crystal	space group	method	cell volume per atom [Å³ per atom]	measured
LuGa3	Pm-3m	DFT (PBEsol)	17.7	volume = 18.11 Å³/atom (diffraction)
LuY(BO3)2	P-1	r2SCAN0	11.6	-
wurtzite HgTe	-	r2SCAN+rVV10	34.8	HgTe (F-43m): volume = 34.01 Å³/atom (diffraction)
Os₃GaAlSi₃	P1̄	r2SCAN meta-GGA	14.2	-
Cs₄KTlTi₂O₇	P2₁	r2SCAN meta-GGA	24.2	-
PdH	Pbam	r2SCAN meta-GGA	9.3	PdH (Fm-3m): volume = 8.12 Å³/atom (diffraction)
CaAl₂Sb₂	R3̄m	r2SCAN+rVV10	28.2	-
KRhTe2	R-3m	r2SCANh	28.0	-